## smithsonite (ZnCO$_3$), (11-20) biaxial strain, ε = -2%
PBEsol results
remark: without LO-TO splitting
highest zone-center phonon frequency: 1417 cm⁻¹
experimental value: unstrained ZnCO3 (R-3c): highest zone-centre phonon = 1408 cm⁻¹ (powder, Raman)

## AgInSnS4 (space group I-4)
PBEsol results
remark: without LO-TO splitting
highest zone-center phonon frequency: 339 cm⁻¹

## ordered MgS$_{0.5}$Se$_{0.5}$ (space group #122), (001) biaxial strain, ε = -1%
PBEsol results
remark: without LO-TO splitting
highest zone-center phonon frequency: 338 cm⁻¹

## Cr$_3$Si (space group #225), ε = +1.6% along [001], all other strain components zero
PBEsol results
remark: without LO-TO splitting
highest zone-center phonon frequency: 379 cm⁻¹

## Nb$_3$CuO$_8$ (space group #15)
HSE06 results
remark: without LO-TO splitting
highest zone-center phonon frequency: 901 cm⁻¹

## AgPdRhZr (space group #47)
r²SCAN results
remark: without LO-TO splitting
highest zone-center phonon frequency: 209 cm⁻¹

## MoTiSi$_2$C$_4$ (space group #156), at p = 4 GPa
HSE06 results
remark: without LO-TO splitting
highest zone-center phonon frequency: 815 cm⁻¹

## ScYLa$_2$O$_6$ (space group #187)
r²SCAN results
remark: without LO-TO splitting
highest zone-center phonon frequency: 647 cm⁻¹